Computed values

r2SCAN predicts that TiOF2 [Cmmm] (on the lattice of NbOF2) has a mean distance to the nearest neighbour of 1.981 Å and a mean distance from the Ti site to its 6 nearest neighbours of 2.001 Å.

revTPSS predicts that FeRu3Al12 [Amm2] (remark: doubtful: it includes the strain energy of another functional's geometry) has a formation energy of -0.37 eV per atom.

r2SCAN gives PtPd3Fe4 [I4/mmm] (no spin) (remark: doubtful: it includes the strain energy of another functional's geometry) an energy relative to the ferromagnetic start of 1624 meV per Fe atom.

HSE06 gives CaMgPF [P4/nmm] a theoretical smallest direct gap of 2.365 eV.

HSEsol gives Cs2N3I [P4/mbm] a theoretical band gap of 5.20 eV.

DSH predicts that LuInOSe2 [P4/nmm] has a theoretical band gap of 1.51 eV.

HSE06 gives fluorite calcium fluoride (-0.5% uniaxial strain along [111]) a theoretical smallest direct gap of 9.624 eV, a hole mass (harmonic mean over directions) of 1.946 m_e, an energy relative to the unstrained cell of 0.091 meV/atom and a uniaxial stress, positive in tension of -0.436 GPa. In experiments on unstrained CaF2 (Fm-3m), the smallest direct gap is 12.1 eV (far-UV reflectance).

rev-vdW-DF2 gives AuBiO2 [P21/m] a volume of 17.6 Å³ per atom.

PBEsol predicts that BaCa3Rh6Cu2 [R3m] (-3.6% uniaxial strain along [0001], other dimensions held) has a density of states within about 0.4 eV of the Fermi level of 0.884 states/eV per atom, an energy relative to the unstrained cell of 13.20 meV/atom and a uniaxial stress, positive in tension of -7.098 GPa.

HSE06 gives Rb2TlPO4 [Imm2] (on the lattice of K2TlPO4) a theoretical band gap of 5.18 eV.

SevenNet-0 (machine-learned potential) gives Hf4MgN2O [P-6m2] a formation energy of -1.42 eV per atom.

rev-vdW-DF2 predicts that tantalum pentafluoride [P4/n] (on the lattice of VF5) has an electron effective mass of 3.94 electron masses.

PBEsol predicts that ZrGeSi2O8 [P3] (remark: doubtful) has a hole mass (harmonic mean over directions) of 2.542 m_e.

r2SCAN+rVV10 gives ZrTiSe3Te [Cm] (at 4.5 GPa) a lattice constant a of 13.45 Å, a lattice constant b of 3.641 Å, a lattice constant c of 6.324 Å, a density of 6.095 g/cm³, a mean distance to the nearest neighbour of 2.596 Å and a shortest distance from Se to its first shell of neighbours of 2.533 Å.

MACE-MPA-0 (machine-learned potential) gives RhAu3Cu4 [I4/mmm] a formation energy of -0.01 eV per atom.

HSE06 gives MgZnS2 [P-4m2] (+1.5% biaxial strain in the (001) plane) a theoretical smallest direct gap of 3.658 eV, an energy relative to the unstrained cell of 2.062 meV/atom and a mean in-plane stress, positive in tension of 1.060 GPa.

PBEsol predicts that MgMnGe [P4/nmm] has a density of states within about 0.2 eV of the Fermi level of 0.552 states/eV per atom, a spin polarisation near the Fermi level of -16.42 % and a largest spin moment on one atom of 1.961 μB. As measured, MgMnGe (P4/nmm) has an ordered moment of 3.3 μB (powder, for Mn, 2 K, neutron diffraction).

MACE-MPA-0 (machine-learned potential) gives B20 manganese monosilicide [P213] a volume of 11.8 Å³ per atom. When it is measured, the volume is 11.82 Å³/atom (diffraction).

PBEsol gives Na4CuP2 [R-3m] a formation energy of -0.25 eV per atom.

PBEsol gives Sc2ZrIn [P4/mmm] a lowest optical phonon at the zone centre (negative if imaginary) of 107.5 cm⁻¹.

MACE-MPA-0+D3(BJ) (machine-learned potential) gives Ga2AlAs3 [Cmc21] (-1.5% uniaxial strain along [100]) an energy relative to the unstrained cell of 1.517 meV/atom and a uniaxial stress, positive in tension of -1.413 GPa.

r2SCAN gives ZnTl2CdF6 [P4/mmm] (at 3 GPa) a volume of 15.2 Å³ per atom.

rVV10 predicts that ZrPt4Se8Te2 [P3m1] (on the lattice of VPt4Se8Te2) has an elastic constant C33 of 56.77 GPa, an elastic constant C44 of 28.43 GPa and a Poisson's ratio (Hill average) of 0.277.

PBEsol predicts that Al7N2P2As3 [Cm] (remark: without LO-TO splitting) has a highest zone-center phonon of 625 cm⁻¹.